SG4 gives K2HgSnSe4 (space group I-42m) an atomic volume of 27.9 Å^3/atom. When it is measured, the volume is 28.27 Å³/atom (diffraction).
hybrid DFT (HSE06) gives Mg2SSe (space group I-42d) (-3% biaxial strain in the (001) plane) a computed E_gap of 4.06 eV.
DFT-PBEsol predicts that Mg2TiCd (space group P4/mmm) (remark: not the ground state) has an in-plane Drude plasma frequency of 4.047 eV, an intraband plasma energy for polarisation parallel to the c axis of 3.865 eV, a ⟨ρλ⟩ (orientational average) of 12.39 10⁻¹⁶ Ω m², a product of resistivity and electron mean free path in the ab plane of 12.23 10⁻¹⁶ Ω m², a c-axis resistivity–mean free path product of 12.74 10⁻¹⁶ Ω m² and a VRH Poisson's ratio of 0.301.
DFT (r2SCAN) gives Tl2WCl6 (space group Fm-3m) a DOS within ~0.2 eV of E_F of 1.191 states/eV per atom.
PET-OMAD-S (machine-learned potential) predicts that NbPd2 (space group I4/mmm) has an atomic volume of 15.6 Å^3/atom.
DFT (LDA) gives VIr3 (space group P63/mmc) an atomic volume of 13.5 Å^3/atom. In experiments on VIr3 (Pm-3m), the volume is 13.83 Å³/atom (diffraction).
DFT-PBEsol predicts that BiInO3 (bismuth indate) (space group Pna21) (+2.4% biaxial strain in the (001) plane) has a static dielectric constant κ of 47.2. In experiments on BiInO3 (Pnma), the static permittivity is 45 (film, impedance analyser).
r2SCAN+D3(BJ) predicts that SnZr2Se3S3 (space group P1) (remark: without LO-TO splitting) has an ω_max(Γ) of 317 cm⁻¹.
DFT (r2SCAN) gives Li2PdGa (space group F-43m) a DOS within ~0.2 eV of E_F of 0.343 states/eV per atom, an average band velocity magnitude at E_F of 9.079 10⁵ m/s, a direction-averaged Drude plasma frequency of 7.587 eV and a ⟨ρλ⟩ (orientational average) of 8.296 10⁻¹⁶ Ω m².
HISS gives BaSr2In (space group I4/mmm) a computed E_gap of 0.00 eV.
GAM gives IrPd2NiGe2 (space group P-4m2) a computed E_gap of 0.00 eV.
HLE17 predicts that TiRhBi (space group F-43m) has a computed E_g (direct) of 1.317 eV.
HISS gives La3As2Se (space group Immm) (on the lattice of La3As2S) (remark: without LO-TO splitting) an ω_max(Γ) of 185 cm⁻¹.
PET-OMAD-S (machine-learned potential) predicts that Al6P5As (space group C222) (at 1 GPa) has a mean κ_lat (T = 300 K) of 38.39 W/(m·K) and a mean κ_lat of the monoisotopic crystal at T = 300 K of 38.39 W/(m·K).
PET-OMAD-S (machine-learned potential) predicts that CsICl2 (space group P63/mmc) has a ΔE_f of -1.21 eV/atom. Experimentally, CsICl2 (R-3m) has a formation enthalpy of -511 kJ/mol (powder, reaction calorimetry with aqueous silver nitrate).
PET-MAD-S 1.6 (machine-learned potential) predicts that LaYCuZn (space group F-43m) has a Voigt–Reuss–Hill shear modulus of 22.02 GPa, an E_VRH of 58.67 GPa, a c11 of 82.48 GPa, a c12 of 46.12 GPa, a c44 of 25.04 GPa and a VRH Poisson's ratio of 0.332.
mBJ gives BSi2P (space group I-42d) (at 8 GPa) a computed E_g (direct) of 0.920 eV.
DFT (LDA) predicts that B19 TiPd (remark: doubtful: it includes the strain energy of another functional's geometry) has a ΔE_f of -0.57 eV/atom.
vdW-DF-C09 predicts that Ca3SeC3 (space group Cmmm) has a ΔE_f of -0.60 eV/atom.
DFT (r2SCAN) gives BaAuO2 (space group P63/mmc) (+3.38% shear strain between [0001] and [11-20]) (remark: without LO-TO splitting) an ω_max(Γ) of 695 cm⁻¹.
TM predicts that RbYIn2Br6 (space group R3) (remark: doubtful: it includes the strain energy of another functional's geometry) has a ΔE_f of -1.50 eV/atom.
BEEF-vdW predicts that YScSeS (space group Pm) has a ΔE_f of -1.80 eV/atom.
PET-MAD-S 1.6 (machine-learned potential) predicts that FrInO2 (space group I-42d) (+1% uniaxial strain along [100]) has an E_strain of 0.464 meV atom⁻¹ and a uniaxial stress σ (positive in tension) of 0.653 GPa.
AM05 predicts that HgIn2Te4 (space group P-42m) has a computed E_gap of 0.63 eV. In experiments on HgIn2Te4 (I-4), the band gap is 0.86 eV.
TM gives Sc4YAlN6 (space group Amm2) a computed E_g (direct) of 0.465 eV.
DFT-PBEsol gives MgGa2Se2STe (space group P1) a polycrystalline shear wave velocity of 2.013 km s⁻¹ and a Debye temperature (elastic) of 225.8 K.
DFT-PBEsol predicts that ZnHgSe2 (space group Cm) has a lowest zone-center optical phonon frequency (negative if imaginary) of 19.32 cm⁻¹.
DFT-PBEsol gives Ga2SeTe2 (space group Imm2) (remark: doubtful) an effective mass of electrons of 0.27 mₑ.
DFT (r2SCAN) gives La2Mn2O3Te2 (space group I4/mmm) (on the lattice of La2Mn2O3Se2) (remark: without LO-TO splitting) an ω_max(Γ) of 454 cm⁻¹.
DFT-PBEsol predicts that KNaHOCl (space group Pm) has an atomic volume of 17.8 Å^3/atom.
LDA (VWN) gives BeO (beryllium monoxide) (space group Pm-3n) (at 15 GPa) a computed E_gap of 5.35 eV. Experiment gives BeO (P63mc) at ambient pressure a band gap of 10.59 eV (ground-state structure, not zinc-blende; at Γ).
DFT (r2SCAN) predicts that Sn3GeSi (space group R3m) has a lowest zone-center optical phonon frequency (negative if imaginary) of 31.56 cm⁻¹.